Computed values

Cu1 Mn1 Na1 O4 (space group #74) by r2SCAN+U => crystallographic density Dx 4.49 g/cm^3
Au1 Cs6 Sb1 Te1 (space group #174) by r2SCAN+rVV10 => volume per atom 49.7 Å^3/atom
Cr1 Mo1 P2 (space group #194) by r2SCAN meta-GGA => E_f -0.63 eV/atom
Fe3 Li4 O8 Ru1 (space group #166) by r2SCAN+U => computed bandgap 0.00 eV
VO (space group Cmcm), transition: Néel by r2SCAN+U fit to orders => Weiss temperature θ from a fit to spin-configuration energies -2462 K, spin-wave bandwidth (total-energy mapping method) 315 meV, spin-wave velocity vsw from exchange constants fitted to different magnetic orders 79.9 km/s
Be2 F1 N1 (space group #59) by r2SCAN+rVV10 => crystallographic density Dx 2.81 g/cm^3, E_compound − E_competing phases 123 meV atom⁻¹, cohesive energy 5.35 eV/atom
NiSnSb2 (space group Immm) by r2SCAN meta-GGA => crystallographic density Dx 7.32 g/cm^3, E_compound − E_competing phases 39 meV atom⁻¹, cohesive energy 3.36 eV/atom, DOS at the Fermi level 0.37 per eV per atom
Ca2PI (space group R-3m) by HSE06 hybrid DFT => volume per atom 29.8 Å^3/atom [experiment: volume = 29.75 Å³/atom (diffraction)]
Ba3Fe4CrO12 (space group C2) by r2SCAN+U => computed bandgap 2.07 eV
Cs2 Ge1 N2 (space group #12), non-spin-polarized by r2SCAN+rVV10 => volume per atom 23.4 Å^3/atom
K1 Sc1 Se2 (space group #166) by DFT (PBE) => E_f -1.62 eV/atom
Mg5 Sb2 Te2 (space group #216) by HSE06 hybrid DFT => computed bandgap 0.37 eV
Ba1 Cl1 In1 O2 (space group #187) by r2SCANh => volume per atom 23.0 Å^3/atom
Fe8 N7 (space group #111) by r2SCAN meta-GGA => net magnetic moment μ 0.00 μB/atom
Na1 Nb2 O4 (space group #25) by HSE06 hybrid DFT => computed bandgap 0.00 eV
Cs1 Mn2 Sb2 (space group #139) by DFT (PBE) => crystallographic density Dx 5.28 g/cm^3, E_compound − E_competing phases 100 meV atom⁻¹, cohesive energy 2.89 eV/atom, DOS at the Fermi level 0.49 per eV per atom
Cl6 Cr2 Na1 (space group #1) by r2SCAN+U => volume per atom 22.5 Å^3/atom
Ag1 Cd2 Ga1 S4 (space group #82) by HSEsol => computed smallest direct band-gap energy Eg,dir 1.91 eV, crystallographic density Dx 4.84 g/cm^3, E_compound − E_competing phases 11 meV atom⁻¹ [experiment: Ag1 Cd2 Ga1 S4 (orthorhombic, Pmn21): density = 4.7557 g/cm³ (X-ray density); Ag1 Cd2 Ga1 S4 (Pmn21): band gap = 2.28 eV (single crystal, 297 K, optical absorption edge)]
gadolinium oxychloride (GdOCl) (space group #129) by r2SCAN+rVV10 => E_f -3.47 eV/atom [experiment: formation enthalpy = -994.6 kJ/mol, or -3.436 eV/atom (powder, 298 K, oxide melt drop solution calorimetry)]
F6 K2 Ni1 V1 (space group #123) by r2SCAN+U+rVV10 => net magnetic moment μ 0.00 μB/atom
Cs2 Li1 Sb2 Sc1 (space group #115) by r2SCAN meta-GGA => volume per atom 36.6 Å^3/atom
Y4Mg3Co2 (space group P2/m) by r2SCAN meta-GGA => crystallographic density Dx 4.15 g/cm^3, E_compound − E_competing phases 10 meV atom⁻¹, cohesive energy 3.55 eV/atom, DOS at the Fermi level 0.73 per eV per atom
Cu1 Ge1 Sc1 (space group #160) by r2SCAN meta-GGA => shear modulus 70 GPa, Young's modulus (Y) 172 GPa
Cr1 Mn1 Se2 (space group #58) by r2SCAN meta-GGA => volume per atom 19.4 Å^3/atom